Computed values

When Hf2 Mg3 N4 in R-3m (wavelength: 633, thickness: 10) is calculated with PBEsol, the red-green coordinate a* minus yellow-blue coordinate b* is 19.
We ran r²SCAN on Mn5 N5 Ni1 in P4/nmm and found that its ΔH_f is -0.53 eV/atom.
When a perovskite CaMnO3(011) slab in Pnma is calculated with r²SCAN+U, the surface energy σ is 1.51 J m-2.
When Bi2 Lu6 Mg1 Na1 Te6 in P3m1 is calculated with r²SCAN, the shear modulus μ is 23 GPa and the Young's modulus is 59 GPa.
When In1 Zn3 in Cmcm is calculated with r²SCAN+rVV10, the net magnetic moment μ is 0.00 μ_B/atom.
We ran r²SCAN on the (130) surface of RbBa3O2 in Cmcm and found that its electron work function is 2.26 eV.
When a F6 Li1 Rb2 Sb1(100) slab in Fm-3m is calculated with r²SCAN+rVV10, the surface energy σ is 0.22 J m-2.
We ran r²SCAN on an Au2 In3(0001) slab in P6_3/mmc and found that its surface energy σ is 0.66 J m-2.
When Bi1 La3 O7 in Cmcm (temperature: 900, bands: hse06, carriers: electrons, doping: 19) is calculated with r²SCAN's bands fitted to HSE06's (with spin-orbit coupling), the HSE06 band gap of the underlying bands, including spin–orbit coupling is 2.85 eV.
We ran Boltzmann equation in PET-MAD, on a structure that the potential relaxed and DFT didn't on Al2 Mg1 O6 Ti1 in R3 (temperature: 300, grain: 20) and found that its mean phonon thermal conductivity κ_ph at 300 K and 20 nm grain size from the Boltzmann transport equation with a machine-learned interatomic potential is 5.29 W m⁻¹ K⁻¹.
We ran r²SCAN on Cu1 Ga4 Ni1 in P4/mmm and found that its red-green coordinate a* minus yellow-blue coordinate b* is 23.
When K2 O13 Se1 V4 in P1 is calculated with r²SCAN, the ΔH_f is -2.24 eV/atom.
We ran r²SCAN+rVV10 on the (20-21) surface of RbPbAu3Si2Te6 in P312 (remark: perhaps lowered by a distortion) and found that its surface energy σ is 0.41 J m-2.
When O6 Ta1 Ti1 V1 in P4_2nm (temperature: 300) is calculated with r²SCAN+U (remark: without scattering by spins), the lattice thermal conductivity along the most conductive direction at 300 K (BTE, r2SCAN+U) is 5.33 W m⁻¹ K⁻¹, the orientation-averaged κ_ph at 300 K with all elements monoisotopic (Boltzmann transport, r2SCAN with a Hubbard U correction) is 4.98 W m⁻¹ K⁻¹, the κ_L along a at 300 K (BTE, r2SCAN+U) is 4.78 W m⁻¹ K⁻¹, the b-axis lattice thermal conductivity κ_l at T = 300 K from Boltzmann transport theory at the r²SCAN+U level is 4.78 W m⁻¹ K⁻¹ and the κ_L along c at 300 K (r2SCAN+U, phonon BTE) is 5.33 W m⁻¹ K⁻¹.
We ran r²SCAN, from the optical spectrum on Ir1 Ni2 Rh2 in C2/m (wavelength: 633, thickness: 10) and found that its intraband plasma frequency is 5.73 eV.
When α-VO(SO4) in P4/n is calculated with r²SCAN+DMFT at 600 K with no U on the anions, the photon energy at α = 5 × 10⁴ cm⁻¹ for an insulator in DMFT is 4.4 eV, the solar-weighted absorptance of a 200 nm layer from dynamical mean-field theory is 7 %, the absorption coefficient at a wavelength of 633 nm from dynamical mean-field theory is 0.5 per μm, the reflectance at a wavelength of 633 nm from dynamical mean-field theory is 11 % and the calculated paramagnetic bandgap E_g in the dynamical mean-field theory optics calculation is 1.3 eV.
We ran r²SCAN+rVV10 on As3 P1 Sn3 in I2_13 and found that its atomic volume is 26.8 Å³/atom.
As measured, KIO3 (P1) has a density of 3.89 g/cm³ (298 K). When rhombohedral KIO3 in R3m is calculated with r²SCAN, the mass density is 3.98 g cm⁻³ and the cohesive energy is 3.11 eV/atom.
When Li1 O3 V1 in R3c is calculated with r²SCAN+rVV10, the B_0 is 113 GPa.
When Mg2 N4 Si1 Th1 in P3_121 is calculated with r²SCAN, the shear modulus μ is 74 GPa and the Young's modulus is 188 GPa.
As measured, TaIrSn (F-43m) has a smallest direct gap of 2.4 eV (powder, diffuse reflectance). When TaIrSn in F-43m (start: r²SCAN) is calculated with G0W0@r²SCAN, the lowest direct r2SCAN+G0W0 bandgap is 2.13 eV and the difference between the direct and fundamental band gaps (G0W0 from r2SCAN) is 0.86 eV.
We ran r²SCAN on GaV4S8 in F-43m and found that its ΔH_f is -1.14 eV/atom.
When Ba7Cd2Zn4Hf4O21 in Cm is calculated with r²SCAN, the B_0 is 89 GPa.
When an As1 Cd1 Pd1(112) slab in I4/mmm is calculated with r²SCAN, the electron work function is 4.63 eV.